Simulation summary

- tetragonal hafnium zirconium oxide (HfZr₂O₆) (#137): HSE calculated E_gap 5.85 eV
- tetragonal calcium zinc nitride (Ca₂ZnN₂) (#139): r²SCAN calculated E_gap 1.01 eV; vs lab value: band gap 1.6 eV (crystalline Ca2ZnN2, powder)
- monoclinic Hg₂Al₄GeSiAs₈ (#5): r2SCAN+rVV10 calculated E_gap 1.23 eV
- Ta3Ir2PtAl2Sb (I-4m2): r2SCANh calculated E_gap 0.87 eV
- tetragonal LiGdSiO₄ (#91): HSE calculated E_gap 4.91 eV
- rhombohedral thulium silver chloride (TmAg₃Cl₆) (#148): r²SCAN (remark: 4f levels left out) calculated E_gap 3.13 eV
- triclinic MgZnGe₂AsP₃ (#1): DD-r2SCANH with spin-orbit coupling calculated E_gap 1.83 eV
- triclinic Sn₁₂Ge₁₁TeO₄₈ (#1): B3LYP calculated E_gap 1.84 eV
- orthorhombic gallium aluminum nitride (Ga₃AlN₄) (#31): HSE calculated E_gap 3.54 eV; vs lab value: Al0.25Ga0.75N (alloy, amorphous): optical gap 4.1 eV (film, from transmission cutoff near 300 nm, UV-visible transmission)
- orthorhombic RaGeSi₅N₈ (#31): HSE calculated E_gap 4.64 eV
- FrRb11(OCN)11(SeCN) (P1): r2SCANh calculated E_gap 5.25 eV
- Al2SeO6 (P42/mnm): HSE calculated E_gap 3.49 eV
- trigonal thallium indium phosphide (TlIn₇P₈) (#156): r2SCAN+rVV10 calculated E_gap 0.81 eV
- hexagonal cesium cadmium arsenide (CsCdAs) (#194): r²SCAN calculated E_gap 0.20 eV
- orthorhombic NaBa₅GeBiO₂ (#58): HSE calculated E_gap 0.24 eV
- trigonal MoTeSe (#150): rev-vdW-DF2 calculated E_gap 0.70 eV
- orthorhombic RuSiAsP (#62): r²SCAN calculated E_gap 0.13 eV
- monoclinic K₂Ti₂O₃Se₂ (#12): HSE calculated E_gap 2.48 eV
- tetragonal Ba₄Sb₂Te (#122): HSE calculated E_gap 1.58 eV
- tetragonal Li₂CaGeO₄ (#121): HSE calculated E_gap 6.18 eV
- tetragonal GaSnSbO₆ (#102): HSE calculated E_gap 3.13 eV
- rhombohedral zirconium molybdenum carbide (Zr₄MoC₅) (#166): r²SCAN calculated E_gap 0.00 eV
- rhombohedral MgGe(BO₃)₂ (#148): HSE calculated E_gap 6.60 eV
- monoclinic intermetallic NiPt₄ (#12): r²SCAN calculated E_gap 0.00 eV
- Ba2La2Bi3 (R-3m): r2SCAN+rVV10 calculated E_gap 0.00 eV
- monoclinic barium zinc oxide (Ba₂ZnO₃) (#15): HSE calculated E_gap 4.41 eV
- orthorhombic AgAlTeSe (#24): HSE calculated E_gap 2.07 eV
- monoclinic PbCu₁₂Zn₆Ge₅S₂₄ (#5): r2SCANh calculated E_gap 1.27 eV
- beta-CrPO₄: r²SCAN calculated E_gap 2.44 eV
- cubic rubidium potassium uranium oxide (RbKU₂O₆) (#225): r²SCAN calculated E_gap 1.65 eV
- Ba2HgSe2 (P42/mcm), start: r²SCAN: GW (G0W0@r2SCAN) calculated E_gap 2.35 eV
- BaLaZnTaO6 (P21): HSE calculated E_gap 5.65 eV